[PBEsol] In₂GaAlO₆ [R3, no. 146], +3% equibiaxial strain in (112̄0): energy relative to the unstrained cell = 17.20 meV/atom, mean in-plane stress, positive in tension = 8.370 GPa
[LDA] Sr2MgWO6 [I4/m], -1% uniaxial strain along [001]: energy relative to the unstrained cell = 0.907 meV/atom, uniaxial stress, positive in tension = -2.304 GPa
[PBE] LiFeHfO₄ [I4̄m2, no. 119]: density = 6.262 g/cm³, mean distance to the nearest neighbour = 2.039 Å, lattice constant a = 3.990 Å, lattice constant c = 10.17 Å, mean distance from the Hf site to its 6 nearest neighbours = 2.085 Å
[PBE] Cu₇Al₂Ga₂ [P6̄m2, no. 187]: density = 7.062 g/cm³, mean distance to the nearest neighbour = 2.441 Å, lattice constant a = 4.148 Å, lattice constant c = 10.07 Å, mean distance from the Cu site to its first shell of neighbours = 2.643 Å
[PBE+D3(BJ)] Sb₄Se₃Te₃ [Pmn2₁, no. 31], +1% equibiaxial strain in (010): electron effective mass = 0.18 electron masses
[PBEsol] Na₅Cl₄Br [R3̄m, no. 166] (remark: without LO-TO splitting): highest zone-center phonon = 242 cm⁻¹
[PBE] CuIn [R3̄m, no. 166] (remark: doubtful: it includes the strain energy of another functional's geometry): energy relative to the Imma structure = 61.88 meV/atom
[MACE-MPA-0 (machine-learned potential)] YAlO₃ [R3̄c, no. 167], +0.5% equibiaxial strain in (0001): volume = 10 Å³ per atom; vs observed: unstrained YAlO3 (P63/mmc): volume 12.34 Å³/atom (diffraction)
[PBEsol] ZrS₂ [Pca2₁, no. 29]: energy relative to the P21/c structure = 37.44 meV/atom
[r2SCAN] SbNb₂VO₁₀ [Pm, no. 6]: calculated smallest direct gap = 1.443 eV
[GFN1-xTB (tight binding)] ZrTiSe₄, nanosheet, -1% in-plane biaxial strain: density of states within about 0.2 eV of the Fermi level = 0.596 states/eV per atom, energy relative to the unstrained cell = 1.036 meV/atom, mean in-plane stress, positive in tension = -0.423 N/m
[PBE] Na4Au2SbAs [Amm2], +1.5% biaxial strain in the (100) plane: volume = 25 Å³ per atom
[optB86b-vdW] hexagonal-diamond Ge [P63/mmc], -0.8% biaxial strain in the (10-10) plane: volume = 24 Å³ per atom; vs observed: unstrained Ge (Fd-3m): volume 22.63 Å³/atom (diffraction)
[r2SCAN] AgBiO₂ [R3̄m, no. 166]: density = 9.424 g/cm³, mean distance to the nearest neighbour = 2.450 Å, lattice constant a = 3.577 Å, lattice constant c = 16.64 Å, mean distance from the Ag site to its 6 nearest neighbours = 2.570 Å
[SevenNet-l3i5 (machine-learned potential)] In₃ScN₄ [P3m1, no. 156], at the lattice parameters of In₃AlN₄: bulk modulus = 160 GPa
[PBE] BC₂P [P222₁, no. 17]: volume = 8 Å³ per atom
[r2SCAN] Sc₂O₃ [R3̄c, no. 167], external pressure of 4 GPa: electron effective mass = 1.69 electron masses
[rSCAN] InGaSe₂, nanosheet, +4.8% in-plane biaxial strain: ionization energy = 6.0 eV
[mBJ] Al4PAs3 [Amm2]: hole mass (harmonic mean over directions) = 0.329 m_e
[PET-OMat-S (machine-learned potential)] Ta₂Nb₃VN₆ [P3m1, no. 156], ordering with P3m1 symmetry, 0% of pairs unlike: energy relative to the P3m1 order with 10% unlike pairs = 2.693 meV/atom
[r2SCAN] HfTiO₄ [P4̄m2, no. 115]: formation energy = -3.4 eV per atom; vs observed: HfTiO4 (orthorhombic alpha-PbO2 type, disordered, Pbcn): formation enthalpy -2034 kJ/mol (powder, 298 K, oxide-melt solution calorimetry with tabulated oxide enthalpies)
[LDA] RbFePBr [Cc, no. 9], +1% uniaxial strain parallel to [001] (remark: doubtful): calculated band gap = 0.0 eV
[PET-OMat-S (machine-learned potential)] Au5Sb [R32], +1.6% biaxial strain in the (0001) plane: energy relative to the unstrained cell = 1.981 meV/atom, mean in-plane stress, positive in tension = 0.986 GPa
[PBE] SnSi₂ [Cm, no. 8] (remark: doubtful): density of states within about 0.4 eV of the Fermi level = 0.099 states/eV per atom